DFT results

compound; symmetry; case; expt.; method; result
rhombohedral V7SrO12; No. 148; -; -; DFT (r2SCAN); largest local magnetic moment (spin contribution) 2.020 μB
Ni4ZnO5; C2/m; -; -; PBE+U; largest local magnetic moment (spin contribution) 1.750 μB
Cr2Fe2V2Si5; Ibam; -; -; DFT-PBE; largest local magnetic moment (spin contribution) 1.150 μB
rhombohedral Ga3PbCo3Mn; No. 146; +2% (0001) biaxial strain, out-of-plane dimension fixed; -; PW91; largest local magnetic moment (spin contribution) 3.142 μB
orthorhombic Mn3Zr2Ge; No. 40; -; -; DFT-PBE; largest local magnetic moment (spin contribution) 1.500 μB
LiFeAs2O7; C2; on the lattice of LiScAs2O7; unstrained LiFeAs2O7 (C2): ordered moment = 4.28 μB (for Fe, incommensurate spiral structure, neutron powder diffraction); DFT-PBEsol; largest local magnetic moment (spin contribution) 4.004 μB
HoN; Fm-3m; -; ordered moment = 8.9 μB (rock salt, for Ho); r2SCAN+rVV10; largest local magnetic moment (spin contribution) 3.904 μB
spinel Ga2MnO4; -; -; ordered moment = 3.6 μB (spinel, for Mn, Mn2+ on tetrahedral A sites, neutron diffraction); PBEsol+U; largest local magnetic moment (spin contribution) 4.659 μB
monoclinic H4MnO2BrCl; No. 8; -; -; DFT-PBE; largest local magnetic moment (spin contribution) 4.114 μB
Mn2Ga7Pb3; C2/c; -; -; DFT-PBE; largest local magnetic moment (spin contribution) 2.720 μB
monoclinic NiCrIn2O6; No. 14; -; -; DFT (r2SCAN); largest local magnetic moment (spin contribution) 2.310 μB
CdCl2-type NiCl2; No. 166; +2% (0001) biaxial strain, out-of-plane dimension fixed; unstrained NiCl2 (R-3m): ordered moment = 2.11 μB (for Ni); r2SCAN+rVV10; "largest local magnetic moment (spin contribution) 1.574 μB; energy difference ΔE with respect to the unstrained lattice 5.552 meV per atom; half-trace of the in-plane stress tensor (compression negative) 2.558 GPa"
TaRuO4; P21/c; +3.6% uniaxial strain along [001]; -; DFT-PBEsol; "largest local magnetic moment (spin contribution) 0.318 μB; energy difference ΔE with respect to the unstrained lattice 10.45 meV per atom; uniaxial stress (tension positive) 9.423 GPa"
rhombohedral CeSrH6; No. 166; -; -; DFT-PBEsol; largest local magnetic moment (spin contribution) 0.147 μB
triclinic CoKCsF4; No. 1; -; -; PBE+U; largest local magnetic moment (spin contribution) 2.770 μB
orthorhombic V2Fe2BaO9; No. 36; -; -; DFT (r2SCAN); largest local magnetic moment (spin contribution) 3.950 μB